Simulation summary

[r2SCAN] aluminium antimonide (AlSb) in #216, -0.75% (110) biaxial strain (remark: without LO-TO splitting): highest Γ-point phonon frequency = 319 1/cm; vs experiment: unstrained AlSb (F-43m): highest zone-centre phonon = 319 cm⁻¹ (infrared reststrahlen reflectivity)
[PBEsol] ZnHgCd2Te4 in #25 (remark: without LO-TO splitting): highest Γ-point phonon frequency = 173 1/cm
[PBEsol] Al3NPAs in #44 (remark: without LO-TO splitting): highest Γ-point phonon frequency = 510 1/cm
[r2SCAN] Cd5MgS4Se2 in Pmm2 (remark: without LO-TO splitting): highest Γ-point phonon frequency = 330 1/cm
[rev-vdW-DF2] zirconium(IV) telluride (ZrTe2) in #166 (remark: without LO-TO splitting): highest Γ-point phonon frequency = 209 1/cm
[HSE06+D3] LaH2Br in R-3m (remark: without LO-TO splitting): highest Γ-point phonon frequency = 1116 1/cm
[MACE-MPA-0 (machine-learned potential)] Ir2NiTa in #119 (remark: without LO-TO splitting): highest Γ-point phonon frequency = 183 1/cm
[r2SCAN] Ga3YN4 in #121, constrained to the InGa3N4 lattice (remark: without LO-TO splitting): highest Γ-point phonon frequency = 683 1/cm
[SevenNet-0 (machine-learned potential)] Al7PSb6 in #119 (remark: without LO-TO splitting): highest Γ-point phonon frequency = 341 1/cm
[PBEsol] Zr4SiC2S in #187 (remark: without LO-TO splitting): highest Γ-point phonon frequency = 573 1/cm
[HSE06] KMg4SbBi2 in #123, +2.4% strain applied along the [001] axis (remark: without LO-TO splitting): highest Γ-point phonon frequency = 267 1/cm
[PBEsol] Al2AuY in #63 (remark: without LO-TO splitting): highest Γ-point phonon frequency = 357 1/cm
[r2SCAN] In4Co4BiSb3 in P-43m, +2% uniaxial strain along [110], other dimensions held (remark: without LO-TO splitting): highest Γ-point phonon frequency = 188 1/cm
[PBEsol] ZnNiCa in #74 (remark: without LO-TO splitting): highest Γ-point phonon frequency = 225 1/cm
[PBEsol] CaCuO2 in P4/mmm (remark: without LO-TO splitting): highest Γ-point phonon frequency = 601 1/cm; vs experiment: CaCuO2 (infinite-layer, P4/mmm): highest zone-centre phonon = 573 cm⁻¹ (film, 300 K, infrared reflectivity)
[SevenNet-l3i5 (machine-learned potential)] SrBa5Te2Se4 in #12 (remark: without LO-TO splitting): highest Γ-point phonon frequency = 133 1/cm
[PBEsol0+SOC] Cd2RbCsP2 in #99, +0.8% (001) biaxial strain (remark: without LO-TO splitting): highest Γ-point phonon frequency = 255 1/cm
[r2SCAN+D3(BJ)] calcium zirconium trioxide (CaZrO3) in #167, constrained to the SrZrO3 lattice (remark: without LO-TO splitting): highest Γ-point phonon frequency = 744 1/cm
[r2SCAN] tetragonal AISe (remark: without LO-TO splitting): highest Γ-point phonon frequency = 207 1/cm; vs experiment: highest zone-centre phonon = 219 cm⁻¹ (single crystal, polarised far-infrared reflectivity at room temperature)
[PET-MAD-S 1.6 (machine-learned potential)] Zr3C2 in #12 (remark: without LO-TO splitting): highest Γ-point phonon frequency = 598 1/cm
[r2SCAN] Hg4CdSeTe4 in #160, +4.5% (11-20) biaxial strain, out-of-plane dimension fixed (remark: without LO-TO splitting): highest Γ-point phonon frequency = 154 1/cm
[PBEsol] CuAcTeO6 in #149, [11-20], [0001] shear strain component = +2.4% (remark: without LO-TO splitting): highest Γ-point phonon frequency = 683 1/cm
[PBEsol] PbSb2O6-type calcium metaantimonate in #162, -3% (0001) biaxial strain (remark: without LO-TO splitting): highest Γ-point phonon frequency = 660 1/cm
[PBEsol] Cu2ZnSnSe4 in I-42m, -2% biaxial strain in the (110) plane (remark: without LO-TO splitting): highest Γ-point phonon frequency = 230 1/cm; vs experiment: unstrained Cu2ZnSnSe4 (I-4): highest zone-centre phonon = 236 cm⁻¹ (powder, Raman)